GaInO3 [#10] was studied in PBEsol, where its volume equals 17.8 Å³/atom. Measurements on GaInO3 (P63/mmc) find a volume of 11.42 Å³/atom (diffraction).
Se4W3 [#176] was studied in r2SCAN, where its volume equals 20.6 Å³/atom.
Within rev-vdW-DF2, CuN3 [#141] (at p = 8 GPa) is found to have a volume of 9.9 Å³/atom.
BiCuSb [#107] was studied in rVV10, where its volume equals 25.1 Å³/atom.
Within r2SCAN, Cu2RhTi [#139] (-1.5% axial strain in the [100] direction) is found to have a volume of 13.0 Å³/atom.
C5FeO5 [#15] was studied in HSE06+D3, where its volume equals 15.9 Å³/atom. Experimentally, it has a volume of 16.01 Å³/atom (diffraction).
Within MS-PBEl, Al2AsGaP2 [#107] (under biaxial strain of +0.5% in the (110) plane) is found to have a volume of 17.2 Å³/atom.
Within PET-OMat-S (machine-learned potential), OPtTe [#123] is found to have a volume of 17.7 Å³/atom.